Simulation summary

compound	space group	system	method	remark	result	observed
tetragonal LaRu2Si2	I4/mmm	-	r2SCAN meta-GGA	-	length of lattice vector a 4.229 Å; c lattice constant 10.000 Å	a = 4.22, c = 9.951 Å (diffraction)
ZnO (wurtzite), Ca content 8.33% of cation sites	-	(0001) film, biaxial strain ε = -2%, one quasi-random cation arrangement in a Zn44Ca4O48 cell	r2SCAN meta-GGA	not checked against measurements	unit-cell dimension a 3.216 Å; c-axis lattice constant 5.343 Å	-
zb-GaN:Zn,Hf with Zn on 8.33% and Hf on 8.33% of cation sites	-	relaxed lattice parameters and positions (zero stress), one Ga40Zn4Hf4N48 SQS, no configurational averaging	r2SCAN+rVV10	not checked against measurements	unit-cell dimension a 4.534 Å	-
Ba,Mo-codoped polar orthorhombic HfO2 (Pca2₁) with 6.25% Ba and 6.25% Mo on the cation sites	-	relaxed lattice parameters and positions (zero stress), one Hf28Ba2Mo2O64 SQS, no configurational averaging	DFT-LDA	not checked against measurements	unit-cell dimension a 5.210 Å; unit-cell parameter b 5.035 Å; c-axis lattice constant 5.055 Å	-